DFT results

cubic cesium oxide (Cs2O) (Fm-3m)
functional: r2SCAN meta-GGA
volume: 31 Å³ per atom
measured: Cs2O (R-3m): volume 33.10 Å³/atom (diffraction)

cinnabar (HgS), ε_biax = -0.8% in the (11-20) plane
functional: r2SCAN+D4+SOC
volume: 24 Å³ per atom
measured: unstrained HgS (P3221): volume 23.55 Å³/atom (diffraction)

tetragonal ScAu2Zn intermetallic (P4/mmm)
functional: OFR2
volume: 17 Å³ per atom

tetragonal ScPt2Ni intermetallic (P4/mmm)
functional: optPBE-vdW
longitudinal speed of sound in a polycrystal: 4.614 km/s
transverse speed of sound in a polycrystal: 2.474 km/s
elastic Debye temperature: 331.7 K

trigonal W2Ti2S7Se (P3m1), ε_biax = +1.5% in the (0001) plane
functional: r2SCAN+D3(BJ)
lowest optical phonon at the zone centre (negative if imaginary): 14.81 cm⁻¹

trigonal RbFeO6Cl (P312)
functional: LDA+U
largest spin moment on one atom: 1.948 μB

K2Y2Se3S (Cm)
functional: r2SCAN meta-GGA
formation energy: -2.1 eV per atom

tetragonal Ta2Al3 intermetallic (P4/m)
functional: rSCAN
volume: 16 Å³ per atom